Within DFT-r2SCAN, Li₂₂Cu₄O₁₃ [I4/m, tetragonal] is found to have a volume per atom of 9.0 A^3/atom.
HB3O5 [P21] was studied in DFT-r2SCAN, where its volume per atom equals 7.0 A^3/atom.
CsSrFe₃O₆ [P2₁, monoclinic] was studied in r²SCAN+U, where its volume per atom equals 18.0 A^3/atom.
Within DFT-HSE06, Lu₂AlCr₆N₉ [R-3, rhombohedral] is found to have a volume per atom of 9.8 A^3/atom.
Nd₂TiVO₆ [P2/c, monoclinic] was studied in DFT-r2SCAN, where its volume per atom equals 12.0 A^3/atom.
Within DFT-r2SCAN, TiVPd₂Si₂ [Pmn2₁, orthorhombic] is found to have a volume per atom of 14.4 A^3/atom.
FeSe₂ [P-42₁m, tetragonal] was studied in DFT-r2SCAN, where its volume per atom equals 25.3 A^3/atom. Experiment gives FeSe2 (Pnnm) a volume of 16.48 Å³/atom (50 K, diffraction).
ZnGa₂TiO₆ [C2/m, monoclinic] was studied in DFT-r2SCAN, where its volume per atom equals 10.4 A^3/atom.
2H-GaS (spin-unpolarized) was studied in r²SCAN+rVV10, where its volume per atom equals 21.6 A^3/atom. As measured, GaS (P63/mmc) has a volume of 21.57 Å³/atom (diffraction).
Within r²SCAN+U, VO [Pmmn, orthorhombic] is found to have a volume per atom of 10.0 A^3/atom. Measurements on VO (Fm-3m) find a volume of 8.74 Å³/atom (diffraction).
Within DFT-r2SCAN, BaSn₂O₅ [P2₁2₁2₁, orthorhombic] is found to have a volume per atom of 14.8 A^3/atom.
SrMg₄ [Fm-3m, cubic] (spin-unpolarized) was studied in DFT-r2SCAN, where its volume per atom equals 28.2 A^3/atom. Measurements on SrMg4 (P63/mmc) find a volume of 30.15 Å³/atom (diffraction).
Fe₂Co₃Sn [P4/nmm, tetragonal] was studied in DFT-r2SCAN, where its volume per atom equals 12.7 A^3/atom.
Sc₂(SeO₃)₃ [P6₃/m, hexagonal] was studied in r²SCAN+rVV10, where its volume per atom equals 15.2 A^3/atom. Experiment gives it a volume of 15.68 Å³/atom (diffraction).
ScNi₂Si₂ [I4/mmm, tetragonal] was studied in DFT-r2SCAN, where its volume per atom equals 13.7 A^3/atom.
Mg₃NiSb [P-3m1, trigonal] was studied in r²SCAN+rVV10, where its volume per atom equals 21.1 A^3/atom.
Si₃S₄ [C2, monoclinic] was studied in r²SCAN+rVV10, where its volume per atom equals 21.6 A^3/atom.
Within DFT-r2SCAN, Sr₂MoO₅ [P2₁2₁2₁, orthorhombic] is found to have a volume per atom of 15.1 A^3/atom.
Within DFT-r2SCAN, Ag₂MoS₄ [I-42m, tetragonal] is found to have a volume per atom of 25.0 A^3/atom.
GaRuNbO6 [P21/c] was studied in DFT-r2SCAN, where its volume per atom equals 10.8 A^3/atom.
Within DFT-r2SCAN, WMo2N [Pmma] is found to have a volume per atom of 13.1 A^3/atom.
W₄Fe₄Si₃As [P-43m, cubic] was studied in DFT-r2SCAN, where its volume per atom equals 14.1 A^3/atom.
Within r²SCAN+rVV10, Bi2ZrO5 [P-1] is found to have a volume per atom of 13.8 A^3/atom.
Within r²SCAN+U+rVV10, Bi₂CoO₅ [Cmc2₁, orthorhombic] is found to have a volume per atom of 14.3 A^3/atom.